According to GFN1-xTB (tight binding), body-centered cubic Nb (at 4 GPa) has a volume of 18 Å³ per atom. Experiment gives Nb (Im-3m) at ambient pressure a volume of 18.07 Å³/atom (diffraction).
According to DFT-PBE, InGa2Al2P5 (space group R3m) has a hole mass (harmonic mean over directions) of 0.295 m_e.
At the HSE06@PBE level, AlBNP (space group P-6m2) (+1.5% biaxial strain in the (0001) plane) shows a computed smallest direct gap of 1.575 eV.
According to PET-MAD-S 1.6 (machine-learned potential), Na2In2S3 (space group C2/m) (+1.6% biaxial strain in the (010) plane, other dimensions held) has an energy relative to the unstrained cell of 2.949 meV/atom and a mean in-plane stress, positive in tension of 1.186 GPa.
According to PET-OMat-S (machine-learned potential), Hf6CN5 (space group P-3m1) (-1% uniaxial strain along [1-100]) has a volume of 12 Å³ per atom.
At the DFT-PBEsol level, CsKHCl (space group P4mm) (+1.2% uniaxial strain along [001]) shows an energy relative to the unstrained cell of 0.190 meV/atom and a uniaxial stress, positive in tension of 0.198 GPa.
At the DFT-PBEsol level, TiHf2NbO8 (space group P2) shows a largest spin moment on one atom of 0.420 μB.
At the PET-OMat-S (machine-learned potential) level, ZrHfN2 (space group P4/mmm) shows a volume of 12 Å³ per atom.
At the DFT-PBE level, KBiSn2O6 (space group Amm2) (-1% uniaxial strain along [010]) shows a hole mass (harmonic mean over directions) of 1.633 m_e, an energy relative to the unstrained cell of 0.873 meV/atom and a uniaxial stress, positive in tension of -1.766 GPa.
At the DFT (r2SCAN) level, alpha-Zr shows a density of states within about 0.2 eV of the Fermi level of 0.814 states/eV per atom.
According to rev-vdW-DF2, In3GaSe2S2 (space group P3m1) (+4.5% biaxial strain in the (0001) plane) has a volume of 29 Å³ per atom.
According to MS2, TaTi3Si3Ge (space group Pm) (+2.4% shear strain between [100] and [010]) has a computed band gap of 0.0 eV.
At the revPBE level, antiperovskite Ca3SbN (+2% uniaxial strain along [110]) shows a computed band gap of 0.4 eV.
At the DFT-PBEsol level, Na2CuF4 (space group P21/c) (+0.75% biaxial strain in the (100) plane) shows a net magnetic moment of 0.1 μB per atom.
According to LAK, a sheet of BSb (remark: without LO-TO splitting) has a highest zone-center phonon frequency of 725 cm⁻¹.
According to DFT-PBE, Cd2ZnSeTe2 (space group Imm2) has a volume of 32 Å³ per atom.
At the DFT (r2SCAN) level, K2SbNbO6 (space group Pmm2) (-3% biaxial strain in the (100) plane) shows a computed smallest direct gap of 2.648 eV.
According to DFT-PBE, Cd2Zn2S3Te (space group P3m1) has a computed band gap of 0.0 eV.
According to DFT (r2SCAN), MoAl (space group Cmmm) (+4.5% uniaxial strain along [100]) (remark: without LO-TO splitting) has a highest zone-center phonon frequency of 359 cm⁻¹.
At the SevenNet-l3i5 (machine-learned potential) level, Sn2SeO3 (space group R-3m) (remark: without LO-TO splitting) shows a highest zone-center phonon frequency of 530 cm⁻¹.
At the DFT (LDA) level, Ta2S5 (space group Cmmm) (at 3 GPa) shows a volume of 22 Å³ per atom.
According to MACE-MPA-0 (machine-learned potential), FePtNi6 (space group Fm-3m) (remark: without LO-TO splitting) has a highest zone-center phonon frequency of 279 cm⁻¹.
At the DFT-PBE level, zinc-blende AlP (space group F-43m) (+2.25% biaxial strain in the (001) plane) shows a static dielectric constant of 11. As measured, unstrained AlP (F-43m) has a static permittivity of 9.8 (compilation).
At the HSE06@PBE level, AgAlO2 (space group R-3m) shows a computed smallest direct gap of 3.693 eV.